Formula; Space group; Theory; Remark; Result; experimental value
rhombohedral Cd3Mg4S4Se3; R3m, no. 160; DFT-PBEsol; -; "density 3.799 g cm⁻³; average nearest-neighbor distance ⟨d_NN⟩ 2.494 Å; unit cell dimension a 4.136 Å; unit-cell parameter c 70.78 Å; ⟨d_NN⟩ (Mg site, 4-fold coordination) 2.509 Å"; -
trigonal Sc2InGaN4; P3m1, no. 156; DFT-PBE; -; "density 4.809 g cm⁻³; average nearest-neighbor distance ⟨d_NN⟩ 2.067 Å; unit cell dimension a 3.487 Å; unit-cell parameter c 10.84 Å; ⟨d_NN⟩ (Ga site, 4-fold coordination) 2.049 Å"; -
YScP2; P4/mmm; DFT-PBEsol; -; "density 4.030 g cm⁻³; average nearest-neighbor distance ⟨d_NN⟩ 2.719 Å; unit cell dimension a 3.852 Å; unit-cell parameter c 5.437 Å; ⟨d_NN⟩ (P site, 6-fold coordination) 2.722 Å"; -
orthorhombic Ta2HfC3; Immm, no. 71; DFT (r2SCAN); -; "density 13.86 g cm⁻³; average nearest-neighbor distance ⟨d_NN⟩ 2.248 Å; unit cell dimension a 3.192 Å; unit-cell parameter b 4.517 Å; unit-cell parameter c 9.578 Å; ⟨d_NN⟩ (Hf site, 6-fold coordination) 2.272 Å"; -
tetragonal Au3In3N2Bi2; P4mm, no. 99; DFT-PBEsol; -; "density 11.14 g cm⁻³; average nearest-neighbor distance ⟨d_NN⟩ 2.402 Å; unit cell dimension a 4.366 Å; unit-cell parameter c 10.80 Å; ⟨d_NN⟩ (Au site, 2-fold coordination) 2.171 Å"; -
monoclinic HfPtTe4; P2/m, no. 10; rev-vdW-DF2; -; "density 8.634 g cm⁻³; average nearest-neighbor distance ⟨d_NN⟩ 2.775 Å; unit cell dimension a 6.308 Å; unit-cell parameter b 4.016 Å; unit-cell parameter c 6.713 Å; conventional unit-cell parameter β 91.50 deg"; -
rhombohedral CuBiBr4; R-3m, no. 166; DFT (r2SCAN); -; "density 5.718 g cm⁻³; average nearest-neighbor distance ⟨d_NN⟩ 2.539 Å; unit cell dimension a 5.622 Å; unit-cell parameter c 18.85 Å; average Br-site bond length (first coordination sphere) 3.363 Å"; -
cubic Fe; I-43m, no. 217; DFT-PBE; -; density 7.708 g cm⁻³; Fe (bc cubic, Im-3m): density = 7.86 g/cm³ (293 K)
tetragonal Cd4HgSe5; I-4, no. 82; DFT-PBEsol; -; "density 6.140 g cm⁻³; average nearest-neighbor distance ⟨d_NN⟩ 2.635 Å; unit cell dimension a 9.633 Å; unit-cell parameter c 6.092 Å; ⟨d_NN⟩ (Se site, 4-fold coordination) 2.638 Å"; -
trigonal AlIn2N3; P-3m1, no. 164; DFT-PBE; -; "density 7.215 g cm⁻³; average nearest-neighbor distance ⟨d_NN⟩ 2.221 Å; unit cell dimension a 3.176 Å; unit-cell parameter c 7.867 Å; ⟨d_NN⟩ (In site, 6-fold coordination) 2.316 Å"; -
rhombohedral Mg4Cd3O7; R-3m, no. 166; DFT-PBE; -; "density 5.735 g cm⁻³; average nearest-neighbor distance ⟨d_NN⟩ 2.227 Å; unit cell dimension a 3.146 Å; unit-cell parameter c 55.37 Å; ⟨d_NN⟩ (Cd site, 6-fold coordination) 2.344 Å"; -
orthorhombic Al2B2N3As; Pmm2, no. 25; rev-vdW-DF2; -; "density 3.096 g cm⁻³; average nearest-neighbor distance ⟨d_NN⟩ 1.618 Å; unit cell dimension a 3.077 Å; unit-cell parameter b 6.191 Å; unit-cell parameter c 5.422 Å; ⟨d_NN⟩ (As site, 2-fold coordination) 1.868 Å"; -
hexagonal HgGeSe2; P-6m2, no. 187; rVV10; -; "density 5.516 g cm⁻³; average nearest-neighbor distance ⟨d_NN⟩ 2.660 Å; unit cell dimension a 4.227 Å; unit-cell parameter c 16.77 Å; ⟨d_NN⟩ (Hg site, 4-fold coordination) 2.699 Å"; -
cubic ScFe2; Fd-3m, no. 227; DFT-PBEsol; -; "density 6.500 g cm⁻³; average nearest-neighbor distance ⟨d_NN⟩ 2.558 Å; unit cell dimension a 6.841 Å; ⟨d_NN⟩ (Fe site, 6-fold coordination) 2.419 Å"; a = 7.039 Å (diffraction)
In4PAs2Sb; P3m1; DFT-PBEsol; -; "density 5.455 g cm⁻³; average nearest-neighbor distance ⟨d_NN⟩ 2.629 Å; unit cell dimension a 4.332 Å; unit-cell parameter c 14.27 Å; ⟨d_NN⟩ (In site, 4-fold coordination) 2.663 Å"; -
V4GeSn3; P2/m; DFT (r2SCAN); doubtful; "density 6.590 g cm⁻³; average nearest-neighbor distance ⟨d_NN⟩ 2.584 Å; unit cell dimension a 5.307 Å; unit-cell parameter b 4.336 Å; unit-cell parameter c 7.168 Å; conventional unit-cell parameter β 104.9 deg"; -
rhombohedral GaBAsSb; R3m, no. 160; DFT (LDA); -; "density 5.814 g cm⁻³; average nearest-neighbor distance ⟨d_NN⟩ 2.204 Å; unit cell dimension a 3.807 Å; unit-cell parameter c 18.92 Å; ⟨d_NN⟩ (B site, 4-fold coordination) 2.250 Å"; -
tetragonal SnCdO2; P4/nmm, no. 129; rev-vdW-DF2; -; "density 6.641 g cm⁻³; average nearest-neighbor distance ⟨d_NN⟩ 2.241 Å; unit cell dimension a 4.053 Å; unit-cell parameter c 8.010 Å; ⟨d_NN⟩ (Cd site, 4-fold coordination) 2.223 Å"; -
orthorhombic Al3NbO7; Cmmm, no. 65; DFT-PBE; -; "density 4.050 g cm⁻³; average nearest-neighbor distance ⟨d_NN⟩ 1.895 Å; unit cell dimension a 6.333 Å; unit-cell parameter b 9.772 Å; unit-cell parameter c 3.788 Å; average Al-site bond length (first coordination sphere) 2.161 Å"; -
monoclinic V3Te4; C2/m, no. 12; DFT-PBEsol; -; "density 7.486 g cm⁻³; average nearest-neighbor distance ⟨d_NN⟩ 2.644 Å; unit cell dimension a 13.98 Å; unit-cell parameter b 3.561 Å; unit-cell parameter c 6.568 Å; conventional unit-cell parameter β 115.9 deg"; a = 14.099, b = 3.715, c = 6.687 Å (single crystal, single-crystal diffraction, on the paper's own axes)
hexagonal Cs2O; P63/mmc, no. 194; DFT-PBE; -; "density 4.823 g cm⁻³; average nearest-neighbor distance ⟨d_NN⟩ 3.133 Å; unit cell dimension a 4.971 Å; unit-cell parameter c 9.066 Å; ⟨d_NN⟩ (O site, 3-fold coordination) 2.870 Å"; Cs2O (anti-CdCl2 type, R-3m): density = 4.6 g/cm³ (powder, directly observed, not X-ray density)
Se; C2/m; PBE+D3(BJ); -; "density 5.955 g cm⁻³; average nearest-neighbor distance ⟨d_NN⟩ 2.665 Å; unit cell dimension a 6.738 Å; unit-cell parameter b 3.793 Å; unit-cell parameter c 5.172 Å; conventional unit-cell parameter β 91.27 deg"; Se (grey, P3121): density = 4.8 g/cm³ (298 K)
Ru2CoNi; P2/m; DFT-PBEsol; -; "density 11.07 g cm⁻³; average nearest-neighbor distance ⟨d_NN⟩ 2.549 Å; unit cell dimension a 4.403 Å; unit-cell parameter b 2.586 Å; unit-cell parameter c 4.483 Å; conventional unit-cell parameter β 110.0 deg"; -
tetragonal HfZr3S8; I-42m, no. 121; DFT-PBE; -; "density 4.697 g cm⁻³; average nearest-neighbor distance ⟨d_NN⟩ 2.520 Å; unit cell dimension a 6.241 Å; unit-cell parameter c 12.86 Å; ⟨d_NN⟩ (S site, 2-fold coordination) 2.552 Å"; -